Simulation summary

DFT (r2SCAN) predicts that NaTi2Se2S [P-3m1] has a net moment of 0.00 μB/atom.

r²SCAN+U gives Al1 Co1 O3 [R32, No. 155] a net moment of 0.00 μB/atom.

DFT (PBE) predicts that B1 Br4 K1 [Cmcm, No. 63] has a net moment of 0.00 μB/atom.

DFT (r2SCAN) gives Cu2 Na1 Se4 V1 [P-42m, No. 111] a net moment of 0.00 μB/atom.

r²SCAN+rVV10 predicts that Ta1 Te4 Ti1 [P-3m1, No. 164] has a net moment of 0.00 μB/atom.

DFT (r2SCAN) predicts that Ba1 Co1 Cu1 O5 Y1 [P4/nmm, No. 129] has a net moment of 0.00 μB/atom.

DFT (PBE) predicts that L12 TiIr3 [Pm-3m] has a net moment of 0.00 μB/atom.

DFT (PBE) predicts that B2 Ni1 Tm1 [Pnma, No. 62] (remark: 4f moments left out) has a net moment of 0.00 μB/atom.

DFT (r2SCAN) gives B2 C6 Nb4 Ta3 [P-3m1, No. 164] a net moment of 0.00 μB/atom.

DFT (PBE) gives Fe1 Mg2 O6 W1 [R3, No. 146] a net moment of 0.00 μB/atom.

DFT (PBE) gives Cu2 Li1 Si1 [Fm-3m, No. 225] a net moment of 0.00 μB/atom.

r²SCAN+rVV10 predicts that Ni3 O6 Rb1 [Cmcm, No. 63] (remark: the magnetic order is undecided) has a net moment of 0.00 μB/atom.

r²SCAN+rVV10 predicts that S2 Tb1 Tl1 [R-3m, No. 166] (remark: 4f moments left out) has a net moment of 0.00 μB/atom.

DFT (PBE) gives Ba2 Bi2 Hg1 [Ibam, No. 72] a net moment of 0.00 μB/atom.

DFT (r2SCAN) predicts that In1 Ni1 Sn2 [P4/nmm, No. 129] has a net moment of 0.00 μB/atom.

r²SCAN+rVV10 gives Nb1 P1 Se1 [Immm, No. 71] a net moment of 0.00 μB/atom.

DFT (r2SCAN) gives B1 Lu3 Pb1 [Pm-3m, No. 221] a net moment of 0.00 μB/atom.

DFT (r2SCAN) predicts that Ga2 La1 Mg2 [I4/mmm, No. 139] has a net moment of 0.00 μB/atom.

Experiment gives GdCrO4 (I41/amd) a saturation moment per atom of 1.312 μB (powder, 4 K, SQUID magnetometry at 9 T). r²SCAN+U gives gadolinium chromate(V) zircon a net moment of 1.33 μB/atom.

DFT (r2SCAN) gives Sc2Sn [Pnma] (remark: the magnetic order is undecided) a net moment of 0.05 μB/atom.

hybrid DFT (HSE06) gives Li1 S2 Tm1 [R-3m, No. 166] (remark: 4f moments left out) a net moment of 0.00 μB/atom.

DFT (r2SCAN) predicts that H3 Li1 Lu1 [P63/mmc, No. 194] has a net moment of 0.00 μB/atom.

DFT (r2SCAN) predicts that B1 Fe2 Mn4 Si2 [Amm2, No. 38] has a net moment of 1.83 μB/atom.

DFT (r2SCAN) gives Gd1 Hg6 Sn1 [Fm-3m, No. 225] a net moment of 0.97 μB/atom.